Rb₂KAg₃Sb₂ (R-3m, #166) ((10-10) plane strained biaxially by +2%) was studied in DFT (PBEsol), where its E$_{strain}$ equals 2.116 meV atom⁻¹ and its average in-plane stress (σ$_{xx}$ + σ$_{yy}$)/2 (tensile > 0) equals 0.524 GPa.

Within PET-OMAD-S (machine-learned potential), SnTl$_2$Se$_3$ (#2) is found to have a ΔH$_f$ of -0.3 eV atom⁻¹.

Within DFT (LDA), tausonite (strontium titanium oxide) (under +3% shear between [001] and [110]) is found to have a calculated E$_g$ of 1.8 eV. When unstrained SrTiO3 (cubic perovskite, Pm-3m) is measured, the band gap is 3.25 eV.

Within PBEsol+DMFT, cubic potassium manganese trichloride (at a pressure of 2 GPa) is found to have a max. long-lived d moment (PM state) of 4.834 μB and a largest instantaneous d-electron local moment of 4.850 μB.

Cr$_2$S$_3$Se (#156) ((0001) in-plane biaxial strain of +1%, no out-of-plane cell relaxation) was studied in r2SCAN+rVV10 (remark: doubtful: the gap is so narrow that the bands may be crossed or inverted), where its calculated smallest direct gap equals 0.482 eV.

Within SevenNet-0+D3(BJ) (machine-learned potential), C2HgN2Se2 (C2/m) (at 2 GPa) (remark: doubtful: it relaxed to a cell whose proportions differ from the given one's by over 8%) is found to have a V/N of 19 Å³/atom.

silicon dioxide (#182) (under uniaxial strain of -1.6% in the [11$\bar{2}$0] direction) was studied in DFT (r2SCAN), where its calculated smallest direct gap equals 6.259 eV. In the lab, unstrained SiO2 (P42/mnm) shows an optical gap of 8.75 eV (single crystal, 290 K, optical absorption threshold).

Mg4TiAg5 (P4/mmm) was studied in DFT (r2SCAN), where its R(589 nm) equals 65.56 %, its real part of the complex refractive index at 589 nm equals 2.202, its k at 589 nm equals 3.915, its real part of the complex refractive index at 193 nm equals 0.898 and its k at 193 nm equals 1.482.

Within DFT (r2SCAN), wolframite-type magnesium molybdate is found to have a cell parameter a of 4.683 Å, a b lattice parameter of 5.693 Å, a unit cell dimension c of 4.888 Å, a crystallographic density D$_x$ of 4.696 g/cc, a ⟨d$_{NN}$⟩ of 1.858 Å and a conventional-cell β of 90.03 °.

Within MACE-MPA-0 (machine-learned potential), TaBiBa$_2$O$_6$ (#148) is found to have a V/N of 16 Å³/atom.

C$_{18}$H$_{16}$S$_2$ (#14) was studied in rVV10, where its ΔH$_f$ equals -0.1 eV atom⁻¹.

Within hybrid DFT (HSE06), GaBNP (#12) (remark: doubtful: it includes the strain energy of another functional's geometry) is found to have a ΔH$_f$ of -0.3 eV atom⁻¹.

GaEu$_3$P$_3$ (#64) was studied in PBE+U, where its ΔH$_f$ equals -1.0 eV atom⁻¹.

InNa$_3$Cl$_6$ (#146) was studied in HSE06+BSE, where its exciton binding energy (lowest direct state) equals 1.546 eV, its lowest bright exciton energy equals 3.937 eV and its real part of the complex refractive index at 589 nm with excitonic effects equals 1.837.

Within GLLB-SC, TlAgRb$_2$F$_6$ (#12) (uniaxial [100] strain of +2%, laterally clamped) is found to have a calculated smallest direct gap of 3.245 eV.

Cd$_4$MgS$_4$Te (#160) (under uniaxial strain of +2.4% in the [0001] direction) was studied in DFT (PBEsol), where its calculated E$_g$ equals 0.0 eV.

Within DFT (PBEsol), BaSr$_4$O$_5$ (#87) is found to have a ΔH$_f$ of -2.8 eV atom⁻¹.

Within DFT (PBEsol), Al$_4$Ga$_3$Ba$_2$Ge (#115) (+3% equibiaxial strain in (001)) (remark: doubtful) is found to have an E$_{strain}$ of 12.31 meV atom⁻¹.

Within r2SCAN+D3(BJ)-ATM, Ba8Cu3Au3Zn2 (P1) is found to have a ΔH$_f$ of -0.3 eV atom⁻¹.

VTi$_2$SSe$_5$ (#156) (under +1.5% shear between [11$\bar{2}$0] and [1$\bar{1}$00]) was studied in r2SCAN+D3(BJ), where its net magnetization equals 0.1 Bohr magnetons per atom.

RhAgNiAl5 (P3m1) was studied in MS-PBEl, where its ΔH$_f$ equals -0.5 eV atom⁻¹.

Within MACE-MPA-0 (machine-learned potential), Sn$_2$RbAgO$_3$ (#166) is found to have a C11 of 71.68 GPa, a C12 of 11.00 GPa, a C13 of 2.52 GPa, a C33 of 59.10 GPa and a C44 of -5.26 GPa.

wurtzite HgTe (P63mc) was studied in MACE-MPA-0 (machine-learned potential) (remark: without LO-TO splitting), where its ω$_{max}$(Γ) equals 121 cm-1. When HgTe (zinc blende, F-43m) is measured, the highest zone-centre phonon is 116 cm⁻¹ (film, 1.5 K, resonant Raman scattering).

Al$_3$In$_2$N$_3$P$_2$ (#160) (uniaxial [0001] strain of +3%, laterally clamped) was studied in DFT (PBEsol), where its near-Fermi-level density of states (DOS, window half-width ≈ 0.2 eV) equals 0.147 states/eV per atom, its E$_{strain}$ equals 10.82 meV atom⁻¹ and its tension-positive uniaxial stress equals 6.914 GPa.